Calculated properties

[r²SCAN] Ba2Ti5O7N2 (Fmm2): E_surf for the lowest-energy termination of the most easily formed face = 0.46 J/m², electron work function for the energetically most favorable surface orientation and termination = 0.83 eV
[a learned potential, on a structure that the potential relaxed and DFT didn't] Ti8O7 (P1): mean atomic volume of the structure optimised with a machine-learned potential and not with DFT = 11.66 Å³ per atom, MLFF formation energy E_form of the MLFF-optimised structure without DFT re-optimisation = -2.373 eV/atom, ML-potential decomposition energy (negative if stable, structure relaxed by the potential and not by DFT) = 227 meV/atom
[r²SCAN+rVV10] LiBiO2 (Ibam): density = 7.36 g/cc, energy relative to competing phases = -15 meV/atom, cohesive energy of the solid = 4.10 eV/atom
[r²SCAN] CoNi3 (R-3m), (02-21) surface: γ_surf = 2.3 J/m²
[r²SCAN] Mg5RhPd5Pb (Pmmm): formation energy from the elements = -0.6 eV/atom
[HSE] Na3BiO4 (P2/c): theoretical bandgap energy = 2.6 eV; vs observed: band gap 2.61 eV (monoclinic, powder)
[r²SCAN+U+rVV10] Mo2O5F2 (P1): bulk modulus B = 23 GPa
[HSE06+D3] Mg12Ga14Sn2Se21S14 (P-3): magnetic moment = 0.0 μB per atom
[r²SCAN] ThGe (P63/mmc): formation energy from the elements = -0.9 eV/atom
[r²SCAN+rVV10] Ti3Ag2ZnGa6 (P4/mmm): density = 7.58 g/cc, energy relative to competing phases = 59 meV/atom, cohesive energy of the solid = 3.75 eV/atom, density of states at the Fermi level = 0.41 per eV per atom
[r²SCAN] AgPSe (Pnma): average volume per atom = 23 Å³ per atom
[GGA-PBEsol] cubic NaWO3: formation energy from the elements = -2.2 eV/atom
[r²SCAN] NbGeSb (P4/nmm): shear modulus G = 92 GPa, E = 223 GPa
[HSE] NaNbO3 (P2/c): theoretical lowest direct bandgap = 5.39 eV; vs observed: NaNbO3 (Pbcm): smallest direct gap 4.45 eV (295 K, spectroscopic ellipsometry)
[r²SCAN] AlGe2 (I41/amd): formation energy from the elements = 0.1 eV/atom
[r²SCAN] Li14Zn12N13 (R3), neutral N vacancy: change in net spin moment caused by a single vacancy = 0.00 Bohr magnetons
[r²SCAN] ThCr2Si2-type BaPd2As2(102): γ_surf = 0.6 J/m²
[r²SCAN] Y4Ru3Pt9 (Pm-3m): formation energy from the elements = -0.8 eV/atom
[r²SCAN] Cs2Ba2TiNb2O10 (Cmce): magnetic moment = 0.0 μB per atom
[r²SCAN] Zr2Re7N14 (C2221), neutral vacant N site (Va_{N}): change in net spin moment caused by a single vacancy = 0.83 Bohr magnetons
[r²SCAN+rVV10] HfTi2O6 (P321): shear modulus G = 101 GPa, E = 263 GPa
[r²SCAN] NaPt2Cu3 (P6/mmm): shear modulus G = 58 GPa, E = 152 GPa
[GGA-PBEsol] KY4Ge5 (Cmcm): formation energy from the elements = -0.8 eV/atom
[r²SCAN+rVV10] PrIrTe(110) (F-43m): γ_surf = 1.0 J/m²